Task: estimate the MS0 result for BaPbMo2O6 (Fm-3m).
Answer: density of states within about 0.4 eV of the Fermi energy 0.403 states/eV per atom

Q: What does DFT-HSE06 give for Ti3Ni3InGa2 (Amm2)?
A: The density of states within about 0.4 eV of the Fermi energy is 0.373 states/eV per atom and the largest normal-mode wavenumber at the simulation cell's Brillouin-zone center is 280.8 cm⁻¹.

Task: estimate the DFT-r2SCAN result for Nb5Mn (P4/mmm).
Answer: density of states within about 0.4 eV of the Fermi energy 0.947 states/eV per atom

Q: What does DFT-PBEsol give for Ta3VWCr (Imm2)?
A: The density of states within about 0.4 eV of the Fermi energy is 1.067 states/eV per atom, the largest normal-mode wavenumber at the simulation cell's Brillouin-zone center is 260.0 cm⁻¹ and the E_mix (ref. Ta4WCr and V4WCr, both P4/mmm) is 35.23 meV/atom.

Q: What does BEEF-vdW give for BaSrAu4Ag2Zn4 (C2/m) (at 3 GPa)?
A: The density of states within about 0.4 eV of the Fermi energy is 0.361 states/eV per atom.

Q: What does vdW-DF3-opt1 give for YTiSi (P4/nmm)?
A: The density of states within about 0.4 eV of the Fermi energy is 1.100 states/eV per atom.

Q: What does r2SCAN+D3(BJ)+SOC give for ZrScSb (P4/nmm)?
A: The density of states within about 0.4 eV of the Fermi energy is 0.828 states/eV per atom and the E_mix (ref. Sc2Sb and Zr2Sb, both P4/nmm) is 60.44 meV/atom.

Task: estimate the r2SCAN+D3(BJ)-ATM result for Y3Lu5O4 (C2).
Answer: density of states within about 0.4 eV of the Fermi energy 0.529 states/eV per atom

Task: estimate the SCAN+rVV10 result for Ta2Nb2Mo3Pt (Pmmm).
Answer: density of states within about 0.4 eV of the Fermi energy 0.599 states/eV per atom and E_mix (ref. Nb4Mo3Pt and Ta4Mo3Pt, both Pmmm) -0.465 meV/atom

Measurements on CaMn2Ge2 (I4/mmm) find an ordered moment of 2.67 μB (for Mn, 2 K, neutron powder diffraction).
Task: estimate the DFT-HSE06 result for CaMn2Ge2 (Fmmm).
Answer: density of states within about 0.4 eV of the Fermi energy 0.310 states/eV per atom, electron spin polarization in an energy window around EF -27.92 % and maximum atom-resolved spin moment 4.293 μ_B

Q: What does DFT-r2SCAN give for Sc4Zn3CdSn4 (Imm2)?
A: The density of states within about 0.4 eV of the Fermi energy is 0.404 states/eV per atom and the largest normal-mode wavenumber at the simulation cell's Brillouin-zone center is 220.2 cm⁻¹.

Task: estimate the vdW-DF-cx result for TiNb3Co4Ni2Al2 (Cm).
Answer: density of states within about 0.4 eV of the Fermi energy 0.920 states/eV per atom

Task: estimate the DFT-r2SCAN result for Y4InGa3Se2 (Pm).
Answer: density of states within about 0.4 eV of the Fermi energy 0.219 states/eV per atom, largest normal-mode wavenumber at the simulation cell's Brillouin-zone center 253.4 cm⁻¹ and E_mix (ref. Y2Ga2Se and Y2In2Se, both R-3m) 13.10 meV/atom

Task: estimate the DFT-r2SCAN result for ordered Sr0.5Ca0.5Sb2 (P-1) (+0.5% biaxial strain in the (001) plane) (remark: doubtful).
Answer: density of states within about 0.4 eV of the Fermi energy 0.262 states/eV per atom

Task: estimate the AM05 result for HfCu3Se2S2 (Cmm2).
Answer: density of states within about 0.4 eV of the Fermi energy 0.686 states/eV per atom and E_mix (ref. HfCu3S4 and HfCu3Se4, both P-43m) -4.563 meV/atom

Task: estimate the rMS-RPBEl result for Sc6SnSiO2 (Fm-3m).
Answer: density of states within about 0.4 eV of the Fermi energy 0.930 states/eV per atom and E_mix (ref. Sc3SnO and Sc3SiO, both Pm-3m) 10.80 meV/atom